{"formula": "hexagonal Ir11 Ni1", "sg": "P-6m2, hexagonal", "case": "at 6 gigapascals", "xc": "PET-OMAD-S (machine-learned potential)", "lowest optical phonon frequency at Γ (imaginary shown as negative) [cm-1]": 29.83}
{"formula": "trigonal ordered ZnS₀.₅Se₀.₅", "sg": "P3m1, trigonal", "case": "(0001) biaxial strain, ε = +3%", "xc": "GGA-PBEsol", "volume [Å³ per atom]": 21.7}
{"formula": "hexagonal Bi1 Hg2 K2 Sb1", "sg": "P-6m2, hexagonal", "xc": "MACE-MPA-0+D3(BJ) (machine-learned potential)", "remark": "doubtful: it relaxed to a cell whose proportions differ from the given one's by over 8%", "volume [Å³ per atom]": 33.0}
{"formula": "rhombohedral Co1 Ni1 O4", "sg": "R-3m, rhombohedral", "xc": "WC", "net spin moment [μB/atom]": 0.16}
{"formula": "tetragonal Fe2 K1 O4 Sc1", "sg": "P4/mmm, tetragonal", "xc": "PET-OMat-S (machine-learned potential)", "elastic stiffness c44 [GPa]": 5.45}
{"formula": "rhombohedral Al1 Bi1 O3", "sg": "R3m, rhombohedral", "case": "(0001) biaxial strain, ε = +0.5%", "xc": "GGA-PBEsol", "lattice parameter a [Å]": 5.382, "c [Å]": 6.693, "mass density [g/cm^3]": 8.425, "nearest-neighbor distance averaged over all atoms [Å]": 1.948, "minimum first-shell coordination distance d_min of Bi [Å]": 2.271, "largest Bi–ligand distance in the first coordination shell [Å]": 2.271, "measured": "unstrained Al1 Bi1 O3 (perovskite, R3c): density 8.201 g/cm³ (from unit-cell volume)"}
{"formula": "monoclinic ordered Sn₀.₅Ge₀.₅O₂", "sg": "P2₁/c, monoclinic", "case": "(100) biaxial strain, ε = +1.5%", "xc": "GGA-PBE", "total energy per atom referenced to zero strain [meV per atom]": 4.036, "average in-plane stress (tensile positive) [GPa]": 4.072}
{"formula": "monoclinic Al1 As1 Ga1 N1", "sg": "Cm, monoclinic", "case": "Cm-type order, 50% pairs of dissimilar atoms", "xc": "GGA-PBEsol", "ΔEf [eV/atom]": -0.49}
{"formula": "Ge3Si3N8", "sg": "C2", "case": "-3% biaxial strain in the (001) plane", "xc": "GGA-PBEsol", "largest Si–ligand distance in the first coordination shell [Å]": 1.742, "lattice strain Δd/d0 of the (001) planes [%]": 1.785}
{"formula": "Ga1 Sb1 Se2 Te1", "case": "2D form, biaxial in-plane strain ε = +4.5%", "xc": "HSE06@PBE", "remark": "doubtful", "ionization potential [eV]": 5.92}
{"formula": "orthorhombic Fe2 Mn1 Ni2 Pt3", "sg": "Pmm2, orthorhombic", "xc": "GGA-PBEsol", "remark": "not the ground state", "net spin moment [μB/atom]": 1.45}
{"formula": "cubic C1 Pb1 Sc3", "sg": "Pm-3m, cubic", "xc": "WC", "density of states within about 0.2 eV of the Fermi energy [states/eV per atom]": 0.501, "Hill shear modulus [GPa]": 82.28, "E_Hill [GPa]": 195.6, "elastic stiffness c11 [GPa]": 228.4, "elastic stiffness c12 [GPa]": 42.68, "elastic stiffness c44 [GPa]": 75.89}
{"formula": "monoclinic Mg5 O6 Sn1", "sg": "C2/m, monoclinic", "xc": "SevenNet-0 (machine-learned potential)", "remark": "without LO-TO splitting", "highest-frequency Γ mode without LO–TO splitting [cm-1]": 541}
{"formula": "trigonal C3 Hf2 Ta1", "sg": "P-3m1, trigonal", "xc": "GGA-PBEsol", "incompressibility [GPa]": 285}
{"formula": "trigonal C2 Si1 W1", "sg": "P3m1, trigonal", "xc": "SevenNet-l3i5 (machine-learned potential)", "volume [Å³ per atom]": 11.7}
{"formula": "hexagonal Lu1 Te1", "sg": "P6₃/mmc, hexagonal", "xc": "PW91", "ΔEf [eV/atom]": -1.11}
{"formula": "trigonal Ba1 Se2 Zn1", "sg": "P3m1, trigonal", "case": "at 1.5 gigapascals", "xc": "HSE06@PBE", "computed lowest direct bandgap [eV]": 1.867}
{"formula": "Li3Zn2SbO6", "sg": "C2/m", "xc": "AM05", "ΔEf [eV/atom]": -1.71}
{"formula": "filled skutterudite LaFe₄Sb₁₂", "xc": "MACE-MPA-0 (machine-learned potential)", "volume [Å³ per atom]": 22.5}
{"formula": "PtPdSe3S", "sg": "P21", "case": "-3% uniaxial strain along [010]", "xc": "rev-vdW-DF2", "total energy per atom referenced to zero strain [meV per atom]": 7.336, "uniaxial stress (tension positive) [GPa]": -3.466}
{"formula": "monoclinic Ag1 Cs1 H4 O5 S1", "sg": "Cm, monoclinic", "xc": "MACE-MPA-0 (machine-learned potential)", "remark": "without LO-TO splitting", "highest-frequency Γ mode without LO–TO splitting [cm-1]": 3241}
{"formula": "rhombohedral Se2 W1", "sg": "R3m, rhombohedral", "case": "using the WS₂ cell parameters", "xc": "rVV10", "incompressibility [GPa]": 116, "measured": "unstrained Se2 W1 (P63/mmc): bulk modulus 72 GPa"}
{"formula": "fluorite-type AuGa₂", "xc": "GGA-PBEsol", "density of states within about 0.2 eV of the Fermi energy [states/eV per atom]": 0.307, "mean carrier speed at the Fermi energy [10⁵ m/s]": 11.19, "melting temperature Tm [K]": 693.0, "measured": "melting point 764 K"}
{"formula": "cubic Sn1 Te1", "sg": "Fm-3m, cubic", "case": "using the GeTe cell parameters", "xc": "GGA-PBEsol", "incompressibility [GPa]": 101, "measured": "unstrained Sn1 Te1 (cubic, Fm-3m): bulk modulus 43.3 GPa (single crystal, 250 K, from single-crystal elastic constants)"}
{"formula": "rhombohedral Al3 Lu1 O6", "sg": "R3, rhombohedral", "case": "(11-20) biaxial strain, ε = +2.25%", "xc": "GGA-PBE", "c [Å]": 13.72, "mass density [g/cm^3]": 5.744, "nearest-neighbor distance averaged over all atoms [Å]": 1.925, "minimum first-shell coordination distance d_min of Lu [Å]": 2.145, "largest Lu–ligand distance in the first coordination shell [Å]": 2.397, "lattice strain Δd/d0 of the (11-20) planes [%]": -1.580}
{"formula": "rhombohedral P2 Pb1 Ru1", "sg": "R3m, rhombohedral", "xc": "PET-OMat-S (machine-learned potential)", "volume [Å³ per atom]": 23.2}
{"formula": "orthorhombic Cl1 F4 N1 Sn2", "sg": "Pmmm, orthorhombic", "xc": "PET-MAD-S 1.6 (machine-learned potential)", "volume [Å³ per atom]": 20.0}
{"formula": "trigonal In1 N1 Sb1 Tl1", "sg": "P3m1, trigonal", "xc": "GGA-PBE", "remark": "doubtful", "mean carrier speed at the Fermi energy [10⁵ m/s]": 5.966}
{"formula": "cubic Co1 Sb1 Zr1", "sg": "F-43m, cubic", "case": "using the ZrCoBi cell parameters", "xc": "r²SCAN", "net spin moment [μB/atom]": 0.00}
{"formula": "tetragonal Ba2 O8 Pt3 Zr2", "sg": "I4/mmm, tetragonal", "xc": "GGA-PBEsol", "mass density [g/cm^3]": 8.616, "nearest-neighbor distance averaged over all atoms [Å]": 2.186, "lattice parameter a [Å]": 4.035, "c [Å]": 27.71, "average distance from the Pt site to its 4 nearest neighbors [Å]": 2.039}
{"formula": "LaTiFe4Si4", "sg": "C2/m", "case": "-1.5% uniaxial strain along [010]", "xc": "BLYP", "remark": "doubtful", "net spin moment [μB/atom]": 0.07}
{"formula": "tetragonal In2 N1 Sb1", "sg": "P-4m2, tetragonal", "xc": "DFT-LDA", "mean carrier speed at the Fermi energy [10⁵ m/s]": 5.092}